Simulation summary

ordered CuGaS0.5Te1.5 in C2
functional: GGA-PBEsol
electron effective mass m*: 0.06 m₀

TaTi2Si3C6 in P3m1
functional: r²SCAN
cell volume per atom: 11.9 Å³/atom

Zr6AlC in R-3, on the lattice of Zr6AlO
functional: r²SCAN
electron-phonon resistivity at 300 K: 121.1 μΩ cm

Cs2SrSn2S4 in C2/m
functional: GGA-PBEsol
hole effective mass (harmonic mean over directions): 0.593 m₀
VRH shear modulus G: 10.19 GPa
VRH-averaged elastic modulus E: 26.78 GPa
maximum zone-centre phonon frequency ω_max of the modelled cell: 291.1 cm⁻¹
ν (Hill average): 0.314
polycrystalline longitudinal elastic wave velocity vl: 2.968 km s⁻¹

Al2BP3 in I-4m2, +2.25% shear strain between [110] and [001]
functional: DD-RSH-CAM
computed band gap Eg: 1.68 eV

ordered Ba0.5Ca0.5 in Pm-3m
functional: GGA-PBEsol
remark: without LO-TO splitting
maximum zone-center phonon frequency (no LO-TO splitting): 128 cm⁻¹

GeSi6C in P3m1, on the lattice of SnSi6C
functional: PET-OMat-S (machine-learned potential)
remark: without LO-TO splitting
maximum zone-center phonon frequency (no LO-TO splitting): 579 cm⁻¹

ZnInAlS4 in I-4, -1.5% biaxial strain in the (100) plane
functional: r²SCAN
remark: without LO-TO splitting
maximum zone-center phonon frequency (no LO-TO splitting): 455 cm⁻¹

ScPt5P in P4/mmm
functional: GGA-PBEsol
cell volume per atom: 15.3 Å³/atom

LaPt2Mg2 in P4/mmm
functional: GGA-PBEsol
DOS near EF (about ±0.2 eV): 0.517 states/eV per atom
ħω_p (directional average): 4.537 eV
unscreened plasma energy in the basal plane: 4.806 eV
intraband plasma frequency ωp (E ∥ c): 3.945 eV
ρ0λ averaged over transport directions: 13.97 10⁻¹⁶ Ω m²
in-plane ρ0 × λ (⊥ c): 12.55 10⁻¹⁶ Ω m²

Mg2BeHgZn2Te3S3 in P1
functional: r²SCAN
electron effective mass m*: 0.20 m₀

ordered Mg0.5Zn0.5GeP2 in I-4
functional: r²SCAN
E_f: -0.33 eV atom⁻¹

Cs3Ag3Sb2 in R-3m
functional: PET-OMAD-S (machine-learned potential)
VRH shear modulus G: 6.62 GPa
VRH-averaged elastic modulus E: 17.68 GPa
elastic tensor component C11: 24.64 GPa
elastic tensor component C12: 13.06 GPa
elastic tensor component C13: 13.31 GPa
elastic tensor component C33: 34.42 GPa

CeCuAl3 in Fmm2
functional: PBEsol+SOC
magnetic moment: 0.10 μB per atom

La2GaNiO6 in R-3
functional: GGA-PBEsol
DOS near EF (about ±0.2 eV): 0.202 states/eV per atom
near-EF spin polarization: 91.18 %
maximum site-projected spin moment: 0.764 μ_B

wurtzite GaN in P63mc, +2% biaxial strain in the (10-10) plane
functional: GGA-PBEsol
remark: without LO-TO splitting
maximum zone-center phonon frequency (no LO-TO splitting): 649 cm⁻¹
experiment: unstrained GaN (P63mc): highest zone-centre phonon 692 cm⁻¹ (300 K, inelastic x-ray scattering)

Mg2ZnN2 in I4/mmm, -3.6% biaxial strain in the (100) plane
functional: GGA-PBEsol
cell volume per atom: 11.1 Å³/atom

Mg3In2 in P-3m1
functional: HSE
computed band gap Eg: 0.00 eV

PtGe in P4/nmm
functional: BLYP
remark: doubtful
Fermi-surface average of vF: 6.412 10⁵ m/s

CsLiSnS2 in C2/m
functional: r²SCAN
ρ_calc: 3.701 g/cm^3
mean nearest-neighbor separation: 2.687 Å
a-axis lattice constant: 15.14 Å
b-axis length: 4.012 Å
c: 10.35 Å
conventional unit cell angle β: 113.0 degrees

Rh2AgIn in P4/mmm
functional: optB88-vdW
E_f: -0.02 eV atom⁻¹

ordered In0.25Ga0.75Sb0.5As0.5 in Amm2
functional: SevenNet-0 (machine-learned potential)
bulk modulus: 45 GPa

ordered Sc0.5In0.5N in P4mm
functional: r²SCAN
cell volume per atom: 12.0 Å³/atom

Au2Bi2O2SSe in P4mm
functional: r2SCAN+D3(BJ)
hole effective mass (harmonic mean over directions): 0.351 m₀

LuGaSe2 in R-3m
functional: WC
elastic tensor component C13: 27.81 GPa
elastic tensor component C33: 77.94 GPa
elastic tensor component C44: 35.20 GPa
ν (Hill average): 0.225
polycrystalline longitudinal elastic wave velocity vl: 3.542 km s⁻¹
aggregate shear-wave velocity VS: 2.110 km s⁻¹

TaNbCN in Pmm2, on the lattice of TaWCN
functional: HSE
computed band gap Eg: 0.00 eV

Ca6TiO8 in Fm-3m
functional: GGA-PBEsol
cell volume per atom: 13.7 Å³/atom

Fe3GaZn2 in P6/mmm, on the lattice of Fe3GaSn2
functional: HSE12
magnetic moment: 0.00 μB per atom

Al6P2AsSb3 in P3m1, -1.5% biaxial strain in the (11-20) plane
functional: vdW-DF3-opt2
cell volume per atom: 24.8 Å³/atom

HgZn3S4 in Cm
functional: HSE
softest optical mode frequency at q = 0 (negative if unstable): 37.15 cm⁻¹

Ru2GeZn in P4/mmm
functional: r²SCAN
electron-phonon resistivity at 300 K: 16.7 μΩ cm

YRhSi in P4/nmm
functional: HSE
remark: without LO-TO splitting
maximum zone-center phonon frequency (no LO-TO splitting): 348 cm⁻¹